Computed values

Task: estimate the GGA-PBE result for C15 LuFe2 (space group Fd-3m).
Answer: heat of formation -0.16 eV/atom

Q: What does r²SCAN give for EuClF (space group P-62m)?
A: The mass density is 6.01 g/cm^3, the energy above the convex hull of competing phases is 107 meV/atom and the cohesive energy E<sub>c</sub> is 4.85 eV/atom.

Q: What does HSE06, on the structure from r²SCAN, of the electrons alone, at long wavelengths give for CaBe2N2 (space group I4/mcm)?
A: The index of refraction calculated with HSE06 is 2.132 and the birefringence Δn calculated with HSE06 is 0.029.

Task: estimate the r²SCAN+rVV10 result for Rb3CuCl5 (space group C2/c).
Answer: theoretical lowest direct bandgap 0.61 eV

Q: What does GGA-PBE give for Rh<sub>4</sub>CsP<sub>12</sub> (space group Im-3, no. 204)?
A: The mass density is 5.55 g/cm^3, the energy above the convex hull of competing phases is 74 meV/atom, the cohesive energy E<sub>c</sub> is 4.39 eV/atom and the Fermi-level density of states is 0.31 per eV per atom.

Q: What does r²SCAN give for Cu<sub>4</sub>La<sub>5</sub>As<sub>4</sub>O<sub>4</sub>Cl<sub>2</sub> (space group I4/mmm, no. 139)?
A: The net magnetization is 0.00 μB per atom.

Q: What does r²SCAN+rVV10 give for TaCu<sub>2</sub>S<sub>4</sub> (space group I-42m, no. 121) (remark: the magnetic order is undecided)?
A: The largest atomic magnetic moment is 0.15 μ_B, the saturation magnetization is 0.00 T, the absolute value of the spin polarization at E<sub>F</sub> is 0.0 % and the energy of the lowest non-ferromagnetic order relative to the ferromagnetic state is -4 meV per magnetic atom.

Q: What does r²SCAN+rVV10 give for CuAgF<sub>6</sub> (space group R-3, no. 148)?
A: The heat of formation is -1.44 eV/atom.

Q: What does r²SCAN+D4 give for P4O9 (space group R3m)?
A: The net magnetization is 0.00 μB per atom.

Task: estimate the HSE result for AgInTe2 (space group P-4m2).
Answer: atomic volume 34.1 Å3/atom
In the lab, AgInTe2 (I-42d) shows a volume of 33.02 Å³/atom (diffraction).

Task: estimate the r²SCAN+rVV10 result for V<sub>2</sub>O<sub>5</sub>H<sub>3</sub> (space group Cm, no. 8).
Answer: net magnetization 0.00 μB per atom

Task: estimate the r²SCAN result for calcite-type MgCO<sub>3</sub>.
Answer: heat of formation -2.22 eV/atom
As measured, it has a formation enthalpy of -1095.8 kJ/mol (298 K).

Q: What does r²SCAN+U give for CrBe<sub>2</sub>F<sub>7</sub> (space group R-3, no. 148)?
A: The largest atomic magnetic moment is 2.42 μ_B, the saturation magnetization is 0.27 T and the energy of the lowest non-ferromagnetic order relative to the ferromagnetic state is 0.0 meV per magnetic atom.

Q: What does r²SCAN give for Co<sub>6</sub>MgP<sub>4</sub> (space group I4/mmm, no. 139)?
A: The atomic volume is 11.7 Å3/atom.
Experiment gives Co6MgP4 (P-6m2) a volume of 11.62 Å³/atom (diffraction).

Q: What does r²SCAN+rVV10 give for FeAgK<sub>2</sub>I<sub>6</sub> (space group P2<sub>1</sub>/c, no. 14)?
A: The mass density is 4.74 g/cm^3, the energy above the convex hull of competing phases is 39 meV/atom and the cohesive energy E<sub>c</sub> is 2.69 eV/atom.

Task: estimate the r²SCAN result for SnFeBa<sub>2</sub>O<sub>6</sub> (space group Cm, no. 8).
Answer: mass density 6.43 g/cm^3, energy above the convex hull of competing phases 25 meV/atom and cohesive energy E<sub>c</sub> 5.24 eV/atom